Measurements on MgSe (rock salt, Fm-3m) at ambient pressure find a = 5.462 Å and a density of 4.21 g/cm³. rock-salt MgSe (at 2 GPa) was studied in r²SCAN, where its a equals 5.413 angstrom, its density equals 4.325 g/cm3, its average nearest-neighbor distance ⟨dNN⟩ equals 2.706 angstrom and its ⟨d⟩ from the Mg site to its 6 NNs equals 2.706 angstrom.
Within PBEsol+U, LaPt3Ge in P4mm is found to have an electronic density of states near the Fermi level (within about 0.2 eV) of 0.562 states/eV per atom.
MgCr5Se8 in F-43m was studied in HSE, where its magnetization M equals 1.14 Bohr magnetons per atom.
SrAsH in R3m (+1.5% biaxial strain in the (0001) plane) was studied in PBEsol+D3, where its atomic volume equals 21.3 A^3/atom.
Zr2TiS2Se4 in P3m1 was studied in rVV10, where its ΔHf equals -1.35 eV/atom.
Ca2Sb3AsP2 in P1 was studied in HSE, where its ΔHf equals -0.47 eV/atom.
Within RPA@r2SCAN, Li2MgSi in F-43m is found to have a ΔHf of -0.27 eV/atom.
Within r2SCAN+rVV10, orthorhombic GeS (+3.6% shear strain between [100] and [010]) is found to have an average nearest-neighbor distance ⟨dNN⟩ of 2.422 angstrom, a minimum first-shell coordination distance d_min of S of 2.422 angstrom and a longest S bond length in the first coordination shell of 2.435 angstrom.
Within rVV10, TiFe2In in P4/mmm is found to have a uniaxial magnetocrystalline anisotropy constant Ku (positive for easy axis) of -0.255 MJ/m³, an orbital moment m_orb of the most strongly magnetic element of 0.029 μ_B, a VRH Poisson's ratio of 0.276, an aggregate compressional wave velocity VP of 5.611 km s⁻¹, a vt (polycrystal) of 3.119 km s⁻¹ and an elastic Debye temperature θD of 426.0 K.
Within r²SCAN, Ba5ZnCd5 in Amm2 is found to have an electronic density of states near the Fermi level (within about 0.4 eV) of 0.866 states/eV per atom.
Within PET-OMAD-S (machine-learned potential), Mg4GaSn5 in P4/mmm (+3% uniaxial strain along [110]) is found to have an atomic volume of 23.0 A^3/atom.
GeSi7 in Cm (-0.8% biaxial strain in the (010) plane) was studied in LDA, where its conduction-band effective mass equals 0.26 mₑ.
Ca4Ga3Ge in Pmm2 was studied in SevenNet-0 (machine-learned potential), where its lowest optical phonon frequency at Γ (imaginary shown as negative) equals 49.25 cm⁻¹.
Cu2MnZrS4 in Fmm2 was studied in mBEEF, where its calculated band gap equals 1.43 eV.
Within GGA-PBEsol, Ca2Sc3S6 in C2/m is found to have a ΔHf of -2.10 eV/atom.
Within GGA-PBEsol, ScBN2 in C2/m (+2% uniaxial strain along [100]) is found to have an electronic density of states near the Fermi level (within about 0.2 eV) of 0.151 states/eV per atom, a strain energy per atom of 3.990 meV per atom and a uniaxial tensile stress (negative in compression) of 6.966 GPa.
Within GGA-PBEsol, Sc6HfZrO2 in Cm is found to have a ΔHf of -1.22 eV/atom.
Within HSE, Cs2USe4 in I4/mmm is found to have an atomic volume of 37.9 A^3/atom.
Within PET-OMat-S (machine-learned potential), BaGdS2 in R-3m (-2.4% biaxial strain in the (0001) plane) is found to have an atomic volume of 26.2 A^3/atom.
Be2HgSe3 in Cc was studied in GGA-PBEsol, where its conduction-band effective mass equals 0.18 mₑ.
HfWSi2C4 in P3m1 (P3m1 order with 30% unlike pairs) was studied in HSE (remark: doubtful: it includes the strain energy of another functional's geometry), where its ΔHf equals 0.14 eV/atom.
Within r²SCAN, Ca2SnO4 in Pbam (+3% biaxial strain in the (010) plane, other dimensions held) is found to have a conduction-band effective mass of 0.37 mₑ.
Ta5Cr3 in P4/mmm was studied in rVV10, where its calculated band gap equals 0.00 eV.
IrCoPb2 in P4/mmm was studied in r²SCAN, where its atomic volume equals 19.0 A^3/atom.
Pb2Cd2SeTe3 in I4/mmm was studied in LDA (remark: doubtful: it includes the strain energy of another functional's geometry), where its ΔHf equals -0.29 eV/atom.
IrGa2O6 in Pnnm was studied in LDA, where its electronic density of states near the Fermi level (within about 0.4 eV) equals 0.464 states/eV per atom.
TlTaF6 in R-3m was studied in AM05, where its calculated minimum vertical band gap equals 6.162 eV.
Within optB86b-vdW, MgCd2SSe2 in Cm is found to have a conduction-band effective mass of 0.13 mₑ.
Within PBEsol+SOC, Rb2MgMnF6 in P4/mmm (remark: not the ground state) is found to have a magnetization M of 0.50 Bohr magnetons per atom.
Zr12In2SnBi in Fm-3 was studied in GGA-PBEsol, where its atomic volume equals 21.8 A^3/atom.
As measured, C2H5O3Re (P21/c) has a = 6.421 Å (single crystal, 150 K, single-crystal X-ray diffraction, on the paper's own axes). Within HSE06+D3, C2H5O3Re in P2_1/c (at 1.5 GPa) is found to have an a of 6.234 angstrom, a lattice parameter b of 4.954 angstrom, a c of 15.18 angstrom, a density of 3.908 g/cm3, an average nearest-neighbor distance ⟨dNN⟩ of 1.314 angstrom and a minimum first-shell coordination distance d_min of O of 1.703 angstrom.
Within HSE, In3GaAl6As6Sb4 in C2 (+1% uniaxial strain along [100]) is found to have a calculated minimum vertical band gap of 1.355 eV, a strain energy per atom of 0.524 meV per atom and a uniaxial tensile stress (negative in compression) of 0.663 GPa.